rhombohedral Cr2(SO4)3 (R-3) by rev-vdW-DF2 -> volume 12.4 Å³ per atom [experiment: volume 12.30 Å³/atom (diffraction)]
Co2FeGa (Fm-3m) by LAK -> volume 12.1 Å³ per atom [experiment: volume 11.80 Å³/atom (diffraction)]
ZrSnS3 (Pnma) by BLYP (remark: it relaxed far from the starting structure) -> volume 33.2 Å³ per atom [experiment: volume 23.63 Å³/atom (295 K, diffraction)]
rhombohedral WCl6 (R-3) by r2SCANh -> volume 27.9 Å³ per atom [experiment: volume 25.50 Å³/atom (diffraction)]
tetragonal Mn2Sb (P4/nmm) by PET-OMat (a learned potential that was trained on PBE), at its own relaxed structure and not DFT's -> volume 16.8 Å³ per atom [experiment: volume 18.17 Å³/atom (diffraction)]
β-pyrochlore CsOs2O6 by r2SCAN+rVV10 -> volume 14.4 Å³ per atom
CrB-type NbB by GGA-PBEsol -> volume 11.2 Å³ per atom [experiment: volume 11.39 Å³/atom (diffraction)]
post-perovskite CaIrO3 by optB88-vdW -> volume 11.4 Å³ per atom [experiment: volume 11.31 Å³/atom (293 K, diffraction)]
CrB-type YSi by MACE-MPA-0 (a learned potential that was trained on PBE), at its own relaxed structure and not DFT's -> volume 21.7 Å³ per atom
shcherbinaite (V2O5) by vdW-DF2 -> volume 13.8 Å³ per atom [experiment: volume 12.80 Å³/atom (292 K, diffraction)]
rock-salt EuS (Fm-3m) by GGA-PBE -> volume 24.9 Å³ per atom [experiment: volume 26.58 Å³/atom (diffraction)]
rhombohedral B4C by HSE06 hybrid DFT -> volume 7.3 Å³ per atom